DFT results

formula  space group  system  method  cell volume per atom [Å³/atom]  measured
Sn3As2Se5S  P1  -  hybrid DFT (HSE06)  28.2  -
KHS  I4mm  -  hybrid DFT (HSE06)  26.1  -
CuBSe2  C2/m  -  DFT (r2SCAN)  18.6  -
orthorhombic titanium orthosilicate  Cmmm  -  vdW-DF3-opt1  9.2  -
monoclinic Ir2 La2 Pd1  C2/m  -  DFT (PBEsol)  21.2  -
tetragonal Cu1 Ga1 N1 Sr1  P4/nmm  -  optB88-vdW  17.7  -
rhombohedral As4 Ga7 Sb3  R3m  pressurized to 8 GPa  hybrid DFT (HSE06)  23.0  -
rhombohedral Al3 Pd1 Zr2  R3̄m  uniaxial [11̄00] strain of +1.5%  DFT (r2SCAN)  17.5  -
TiPd2Sb  P4/mmm  -  HISS  16.4  -
tetragonal Al6 Hf1 V1  P4/mmm  -  PET-MAD-S 1.6 (machine-learned potential)  15.7  -
ScAlCO  P63mc  -  DFT (PBEsol)  11.5  ScAlCO (R-3m): volume 11.55 Å³/atom (293 K, diffraction)
tetragonal Cr1 Cu1 Ga2 Rh4  P4/mmm  pressurized to 2.5 GPa  PET-OMat-S (machine-learned potential)  13.4  -
trigonal Ba3 Nb2 O9 Sr1  P3̄m1  -  AM05  15.7  Ba3 Nb2 O9 Sr1 (P63/mmc): volume 16.33 Å³/atom (diffraction)
rhombohedral La2 Mg1 O6 Si1  R3̄  -  DFT (r2SCAN)  11.1  -
tetragonal F1 Na1 Pb1 Te1  P4/nmm  pressurized to 6 GPa  DFT-LDA  20.5  -
orthorhombic Hg2 Te3 Zn1  Imm2  -  PET-OMAD-S (machine-learned potential)  32.2  -
hexagonal Se1 Sn1 Te1 Zn1  P6₃mc  -  vdW-DF  34.5  -
Ga2AlB2P5  R3m  -  rVV10  17.3  -
Pt2Si  I4/mmm  -1.2% biaxial strain in the (100) plane  HSE12  15.1  unstrained Pt2Si (I4/mmm): volume 15.49 Å³/atom (diffraction)
monoclinic Al2 Cs2 N2 S1  C2/m  -  DFT (r2SCAN)  20.8  -
2H-metallic silver  -  -2% biaxial strain parallel to (112̄0)  GFN1-xTB (tight binding)  18.7  unstrained Ag (P63/mmc): volume 17.81 Å³/atom (diffraction)
TiSnS3Te  P3m1  -  r2SCAN+D3(BJ)  23.1  -
rock-salt zinc monoxide  Fm3̄m  uniaxial [001] strain of -0.5%  PET-OMat-S (machine-learned potential)  10.2  unstrained ZnO (P63mc): volume 11.90 Å³/atom (298 K, diffraction)
tetragonal Br2 Cs2 O1 Rb2  I4/mmm  -  mBEEF  40.3  -
cubic Cu6 S8 Sn1 W1  F4̄3m  -  PET-MAD-S 1.6 (machine-learned potential)  19.7  -
hexagonal diindium trioxide  P6₃/mmc  pressurized to 6 GPa  hybrid DFT (HSE06)  12.9  In2O3 (R-3c) at ambient pressure: volume 12.61 Å³/atom (diffraction)
tetragonal iron trigallide  P4₂/mnm  -  hybrid DFT (HSE06)  15.5  volume 16.12 Å³/atom (diffraction)
cubic Cu2 Mg1 Ta1  Fm3̄m  -  DFT (PBEsol)  14.5  -
ZrAg2  I4/mmm  -  hybrid DFT (HSE06)  18.9  -
monoclinic Ba₂BiTaO₆  -  -  DFT (r2SCAN)  15.8  -
rhombohedral ZnIn2S4  R3m  +0.5% biaxial strain in the (0001) plane  r2SCAN+D3(BJ)  22.8  unstrained ZnIn2S4 (R3m): volume 22.65 Å³/atom (diffraction)
rhombohedral F6 Sn1 Sr1  R3̄  -  r2SCAN0  20.1  -